- Sn5SiC4 (space group R3m), at 8 GPa: r2SCAN+rVV10 (remark: doubtful: the k-mesh, or the interpolation on it, may be too coarse) electronic DOS in a window of about ±0.2 eV centered on the Fermi energy 0.311 states/eV per atom
- manganese diboride (space group #59): DFT (PBEsol) V/N 7.6 A^3/atom [measured: MnB2 (P6/mmm): volume 7.93 Å³/atom (diffraction)]
- Cd8NbTi (space group #83), same cell size and shape as TiNbAu8: DFT (PBEsol) total magnetic moment per atom 0.13 Bohr magnetons per atom
- A7 phosphorus: PBEsol+D3(BJ) electronic DOS in a window of about ±0.2 eV centered on the Fermi energy 0.188 states/eV per atom, mean Fermi velocity ⟨vF⟩ 6.427 10⁵ m/s